Computed values

wüstite (iron(II) oxide) by BEEF-vdW → calculated band-gap energy 0.00 eV
Cs2PdSe8 (I41/acd) by HSE06 → calculated band-gap energy 2.22 eV
CaTaO2N (Pmc21) by BEEF-vdW → calculated band-gap energy 1.95 eV; vs observed: CaTaO2N (perovskite, Pnma): band gap = 2.4 eV
iridarsenite (IrAs2) (P21/c), on the r2SCAN structure by DD-RSH-CAM with spin-orbit coupling → calculated band-gap energy 1.05 eV; vs observed: optical gap = 1.0 eV (300 K, direct, approximate)
NbS2Cl2 (#12), on the r2SCAN+rVV10 structure by DD-RSH-CAM with spin-orbit coupling → calculated band-gap energy 3.05 eV; vs observed: band gap = 1.89 eV (single crystal, 298 K, indirect, optical absorption)
Cs2In2(Te4O10)(TeO3)2 (#2), on the r2SCAN structure by HSE06 with spin-orbit coupling → calculated band-gap energy 4.34 eV
Cs2CrO4 (cesium chromate) (#62) by r2SCAN → calculated band-gap energy 3.46 eV
delafossite LaCuO2 (R-3m) by BEEF-vdW → calculated band-gap energy 2.73 eV
Li2PbGeS4 (I-42m) by HSE06, corrected for spin-orbit coupling → calculated band-gap energy 2.15 eV; vs observed: band gap = 2.41 eV (tetragonal)
CsSc(SeO3)2 (#62) by HSE06 → calculated band-gap energy 5.89 eV; vs observed: optical gap = 5.2 eV (298 K, UV-vis diffuse reflectance)
Zn2PN3 (#36), on the r2SCAN structure by r²SCANh → calculated band-gap energy 3.94 eV; vs observed: band gap = 3.7 eV (powder, diffuse reflectance)
Nb3Br8 (triniobium octabromide) (#166) by revTPSS (remark: it relaxed far from the starting structure) → calculated band-gap energy 0.10 eV; vs observed: optical gap = 0.37 eV (layer-dimerized low-temperature phase, single crystal, FTIR transmission spectroscopy)
B20 manganese monosilicide (#198) by PBE → calculated band-gap energy 0.00 eV; vs observed: band gap = 0 eV (a metal, no gap)
pyrite-type osmium ditelluride by OFR2 → calculated band-gap energy 0.00 eV
CsErZnSe3 (#63), on the r2SCAN+rVV10 structure by r²SCANh (remark: 4f levels left out) → calculated band-gap energy 3.16 eV; vs observed: optical gap = 2.56 eV (for the face normal to the 10.9 Å axis, at an unstated temperature, by optical absorption, on a single crystal)
Fe2GeO4 (iron orthogermanate) (#227) by HSE06+D3 (remark: D3 may have made this false) → calculated band-gap energy 2.20 eV; vs observed: optical gap = 2.3 eV (spinel, single crystal, approximate, optical absorption edge)